Computed values

formula	symmetry	observed	theory	bulk modulus calculated with the HSE06 hybrid functional [GPa]	HSE06 shear modulus G [GPa]	modulus of elasticity (HSE06) [GPa]
molybdenite (moly disulfide)	P6₃/mmc	bulk modulus 53.4 GPa (powder, energy-dispersive synchrotron XRD in a diamond anvil cell), Young's modulus 330 GPa (suspended thin sheets, average)	HSE06+D3	75	56	135